Simulation summary

## Mg2Y2MnS6 [C2/m]
DFT (PBEsol) results
maximum spin magnetic moment on a single atom: 4.264 μ_B

## AgNi<sub>2</sub>AsO<sub>6</sub> [#146], FM state
MS-B86bl results
maximum spin magnetic moment on a single atom: 1.600 μ_B

## lead gadolinium nickel oxide PbGd<sub>2</sub>NiO<sub>5</sub> [#71]
r2SCAN meta-GGA results
maximum spin magnetic moment on a single atom: 6.754 μ_B

## manganese selenide MnSe<sub>2</sub> [#164], parallel spins
MGGAC results
maximum spin magnetic moment on a single atom: 3.391 μ_B
observed: MnSe2 (cubic, Pa-3): ordered moment = 5 μB (for Mn, 4.2 K)

## Co-Pt-Pd compound CoPt<sub>2</sub>Pd<sub>5</sub> [#139]
DFT (PBEsol) results
maximum spin magnetic moment on a single atom: 2.110 μ_B

## cadmium manganese telluride Cd<sub>3</sub>MnTe<sub>4</sub> [#160], alternating spin-up and spin-down (10-10) planes
TASK results
maximum spin magnetic moment on a single atom: 4.536 μ_B

## NiGa2S4 [C2/m], -4.5% biaxial strain in the (001) plane, other dimensions held
HSE06+D3(BJ) results
maximum spin magnetic moment on a single atom: 1.420 μ_B

## TlNiInF6 [P312]
DD-RSH-CAM results
maximum spin magnetic moment on a single atom: 1.869 μ_B

## NpSeO<sub>5</sub>, freestanding sheet
HISS results
maximum spin magnetic moment on a single atom: 0.795 μ_B

## Mo2VSe2Te4 [P3m1]
r2SCAN+SOC results
maximum spin magnetic moment on a single atom: 1.269 μ_B
maximum absolute site-resolved orbital moment m<sub>orb</sub>: 0.012 μ_B

## Mo4ReS9Te [Cm, no. 8]
HSE03 results
maximum spin magnetic moment on a single atom: 0.582 μ_B

## MnSe [P63/mmc], spins up-up-down-down
HISS results
maximum spin magnetic moment on a single atom: 4.390 μ_B

## yttrium uranium oxide YUO<sub>4</sub> [#123]
MGGAC results
maximum spin magnetic moment on a single atom: 1.140 μ_B

## VBr3 [C2/m], spins alternating (001) planes
rVV10 results
maximum spin magnetic moment on a single atom: 1.897 μ_B
energy difference E − E<sub>FM</sub> (reference initialized as FM): 7.99 meV per V atom

## manganese telluride MnTe<sub>2</sub> [#64]
HSE06 hybrid DFT results
maximum spin magnetic moment on a single atom: 3.863 μ_B
observed: MnTe2 (pyrite, Pa-3): ordered moment = 5 μB (for Mn)

## strontium copper bismuth fluoride SrCu<sub>2</sub>BiF<sub>8</sub> [#2], lattice parameters set to SrAg<sub>2</sub>BiF<sub>8</sub> values
DFT (PBEsol) results
maximum spin magnetic moment on a single atom: 0.414 μ_B

## MnGeO<sub>2</sub> [#36]
r2SCAN+rVV10 results
maximum spin magnetic moment on a single atom: 4.375 μ_B

## Mg2MnIBr5 [Cm], spins alternating (001) planes
r2SCAN+rVV10 results
maximum spin magnetic moment on a single atom: 4.593 μ_B
energy relative to the FM-initialized state: -0.96 meV per Mn atom

## MnMoSe3Te [Pm]
r2SCAN+rVV10 results
remark: doubtful
maximum spin magnetic moment on a single atom: 2.844 μ_B

## inverse trirutile Cr<sub>2</sub>TeO<sub>6</sub>, FM state
PBEsol+U results
maximum spin magnetic moment on a single atom: 2.603 μ_B
observed: Cr2TeO6 (P42/mnm): ordered moment = 2.45 μB (powder, for Cr, 4.2 K, neutron diffraction)

## β-oxygen (O)
r2SCAN+D3(BJ) results
maximum spin magnetic moment on a single atom: 0.833 μ_B